Calculated properties

| Crystal | Symmetry | System | Functional | Result | observed |
|---|---|---|---|---|---|
| hexagonal Bi2Ge3O9 | P6_3/m | substitutional iridium impurity at the germanium site, 1 in every 6 substituted | DFT-HSE06 | calculated largest E_g near the Fermi energy 2.350 eV; calculated E_LUMO − E_HOMO 2.350 eV; total magnetic moment per cell 1 Bohr magnetons; highest spin magnetic moment among all atomic sites 0.461 Bohr magnetons | - |
| Nb4Co5Sb5 | I-4 | - | DD-r2SCANH | calculated largest E_g near the Fermi energy 1.375 eV; calculated E_LUMO − E_HOMO 1.375 eV | - |
| rhombohedral ZnTiF6 | R-3 | - | DFT-HSE06 | calculated largest E_g near the Fermi energy 6.846 eV; calculated E_LUMO − E_HOMO 6.846 eV | - |
| trigonal Cd6S2SeTe3 | P3m1 | neutral selenium-on-tellurium antisite (site 2 of 3), 36 atoms per supercell | DD-RSH-CAM | calculated largest E_g near the Fermi energy 1.223 eV; calculated E_LUMO − E_HOMO 1.223 eV | - |
| ordered Sb2S0.5Te2.5 | - | substitutional phosphorus impurity at the tellurium site (site 3 of 3) in a sheet, 1 in every 10 substituted | HISS | calculated largest E_g near the Fermi energy 0.669 eV; calculated E_LUMO − E_HOMO 0.000 eV | - |
| ZrSn4S10 | - | 2D slab | HISS | calculated largest E_g near the Fermi energy 2.213 eV; calculated E_LUMO − E_HOMO 2.213 eV | - |
| monoclinic ScVP2O8 | C2/m | neutral oxygen vacancy (site 2 of 3), 36 atoms per supercell | DFT-HSE06 | calculated largest E_g near the Fermi energy 3.039 eV; calculated E_LUMO − E_HOMO 3.039 eV; total magnetic moment per cell 6 Bohr magnetons; highest spin magnetic moment among all atomic sites 1.638 Bohr magnetons | - |
| W2Mo2S5Te3 | P3m1 | neutral Te vacancy (site 3 of 3), 48-atom cell | DFT-HSE06 | calculated largest E_g near the Fermi energy 0.286 eV; calculated E_LUMO − E_HOMO 0.286 eV | - |
| tetragonal RuAl2 | I4/mmm | substitutional silver impurity at the ruthenium site, 1 in every 16 substituted | DFT-HSE06 | calculated largest E_g near the Fermi energy 0.211 eV; calculated E_LUMO − E_HOMO 0.000 eV | undoped RuAl2 (Fddd): band gap 0.3 eV (polycrystal, 95% dense, Arrhenius fit of resistivity above 500 K) |
| tetragonal MoOCl4 | I4 | - | HSEsol | calculated largest E_g near the Fermi energy 2.199 eV; calculated E_LUMO − E_HOMO 2.199 eV | - |
| orthorhombic ordered Mg0.25Cd0.75S0.5Se0.5 | Amm2 | neutral sulfur vacancy (next to 4 Cd), 32 atoms per supercell | DFT-HSE06 | calculated largest E_g near the Fermi energy 2.210 eV; calculated E_LUMO − E_HOMO 2.210 eV | - |
| tetragonal GeS2 | P4_2/nmc | - | r2SCAN+rVV10 | calculated largest E_g near the Fermi energy 1.530 eV; calculated E_LUMO − E_HOMO 1.530 eV | GeS2 (amorphous): optical gap 3.15 eV |